Calculated properties

Compound & Symmetry & Case & experimental value & Functional & Volume [Å³ per atom] \\
\hline
GaIn2Zr & #139 & P = 0.5 GPa & - & DFT (PBEsol) & 20.0 \\
PdSi & #63 & - & PdSi (Pnma): volume = 14.51 Å³/atom (diffraction) & DFT (PBEsol) & 15.0 \\
InZr3B4 & #47 & - & - & r2SCAN+SOC & 13.2 \\
GaNb2 & #139 & - & - & DFT (PBEsol) & 16.7 \\
SnPb4S4Se & #160 & - & - & HSE06 hybrid DFT & 26.7 \\
Y2ZrScP2 & Immm & -1.6% biaxial strain in the (001) plane & - & DFT (PBEsol) & 19.6 \\
SnGe & F-43m & -2.25% biaxial strain in the (110) plane & - & rSCAN & 27.8 \\
ordered ZnSe0.25S0.5Te0.25 & #82 & - & - & r2SCAN meta-GGA & 22.4 \\
CaCN2 & #194 & - & CaCN2 (R-3m): volume = 14.54 Å³/atom (diffraction) & MACE-MPA-0 (machine-learned potential) & 15.0 \\
Nb2Cr3Mo & R-3m & +1% biaxial strain in the (0001) plane & - & DFT (PBEsol) & 14.4 \\
In3BN2P2 & P-4m2 & - & - & MACE-MPA-0 (machine-learned potential) & 17.0 \\
SnNi3 & #139 & (110) in-plane biaxial strain of -3% & unstrained SnNi3 (Fm-3m): volume = 13.37 Å³/atom (diffraction) & WC & 12.4 \\
Cd2ZnSTe2 & Cm & - & - & PET-OMAD-S (machine-learned potential) & 28.6 \\
Zr3TaHf2N6 & #155 & - & - & r2SCAN+SOC & 11.6 \\
CuTe & #136 & - & CuTe (Pmmn): volume = 21.37 Å³/atom (diffraction) & r2SCAN meta-GGA & 25.2 \\
AgScY & #107 & - & - & r2SCAN meta-GGA & 24.6 \\
Cd3Al3SbAs2Se3 & Cm & - & - & DFT (PBEsol) & 26.2 \\
Nb2HfCN2 & #107 & - & - & optB88-vdW & 11.4 \\
LaAuO3 & P21/m & - & LaAuO3 (Pbcm): volume = 15.02 Å³/atom (diffraction) & SevenNet-l3i5+D3(BJ) (machine-learned potential) & 15.8 \\
Ir2Cr & #12 & - & - & DFT (PBEsol) & 13.2 \\
AuRb2Cl & #225 & - & - & HSEsol & 32.3 \\
NiSrGe3 & #107 & - & - & PET-OMat-S (machine-learned potential) & 19.5 \\
Ta3Si & #139 & - & - & SevenNet-0 (machine-learned potential) & 17.0 \\
ZnAuLaAs2 & #156 & - & - & SCAN+rVV10 & 22.1 \\